Calculated properties

cubic CrAg₃S₄ (space group No. 215) was studied in r2SCAN meta-GGA, where its density of states within about 0.2 eV of the Fermi level equals 0.555 states/eV per atom, its spin polarisation near the Fermi level equals 49.66 % and its largest spin moment on one atom equals 1.760 μB. Measurements on unstrained TaCo2Al (Fm-3m) find an ordered moment of 0.75 μB (for Co). Heusler TaCo₂Al (under uniaxial strain of -2.25% in the [110] direction, other dimensions fixed) was studied in mBEEF, where its density of states within about 0.2 eV of the Fermi level equals 0.203 states/eV per atom, its mean Fermi velocity equals 4.915 10⁵ m/s, its spin polarisation near the Fermi level equals 100 %, its largest spin moment on one atom equals 1.133 μB, its energy relative to the unstrained cell equals 8.258 meV/atom and its uniaxial stress, positive in tension equals -9.364 GPa. Within HSE06 hybrid DFT, rhombohedral Mg₂AuN (space group No. 160) is found to have a density of states within about 0.2 eV of the Fermi level of 0.110 states/eV per atom. rhombohedral Li₂BaMg₂Si₂ (space group No. 166) was studied in DFT-LDA, where its density of states within about 0.2 eV of the Fermi level equals 0.143 states/eV per atom. Ti6Si2C (space group P-62m) was studied in r2SCAN+SOC, where its density of states within about 0.2 eV of the Fermi level equals 0.363 states/eV per atom. Within r2SCAN meta-GGA, tetragonal YGe₂ (space group No. 139) is found to have a density of states within about 0.2 eV of the Fermi level of 0.325 states/eV per atom and a mean Fermi velocity of 8.459 10⁵ m/s. Measurements on unstrained TaC (Fm-3m) find a plasma energy of 7.9 eV (fit to optical phase data). Within r2SCAN+SOC, B1 tantalum monocarbide (+4.5% [110] uniaxial strain) is found to have a density of states within about 0.2 eV of the Fermi level of 0.309 states/eV per atom, a mean Fermi velocity of 9.592 10⁵ m/s, a Drude plasma energy (mean over directions) of 8.257 eV, a resistivity times mean free path, ρλ (mean over directions) of 7.108 10⁻¹⁶ Ω m² and a uniaxial stress, positive in tension of 20.39 GPa. orthorhombic Mo₂CoB₂ (space group No. 71) was studied in BEEF-vdW, where its density of states within about 0.2 eV of the Fermi level equals 0.560 states/eV per atom. cubic BaCa₂Mg (space group No. 225) was studied in AM05+SOC, where its density of states within about 0.2 eV of the Fermi level equals 0.794 states/eV per atom. MgMnCo2 (space group P4/mmm) (-1.5% biaxial strain in the (001) plane) was studied in DFT-LDA, where its density of states within about 0.2 eV of the Fermi level equals 0.917 states/eV per atom, its mean Fermi velocity equals 1.856 10⁵ m/s, its spin polarisation near the Fermi level equals 53.83 % and its largest spin moment on one atom equals 1.884 μB. Within DFT (PBEsol), Y3ScO (space group Pm-3m) is found to have a density of states within about 0.2 eV of the Fermi level of 1.166 states/eV per atom, a shear modulus (Hill average) of 30.48 GPa, a Young's modulus (Hill average) of 80.12 GPa, an elastic constant C11 of 90.02 GPa, an elastic constant C12 of 62.93 GPa and an elastic constant C44 of 51.98 GPa. orthorhombic YNi₄Ge (space group No. 65) was studied in OFR2, where its density of states within about 0.2 eV of the Fermi level equals 0.657 states/eV per atom.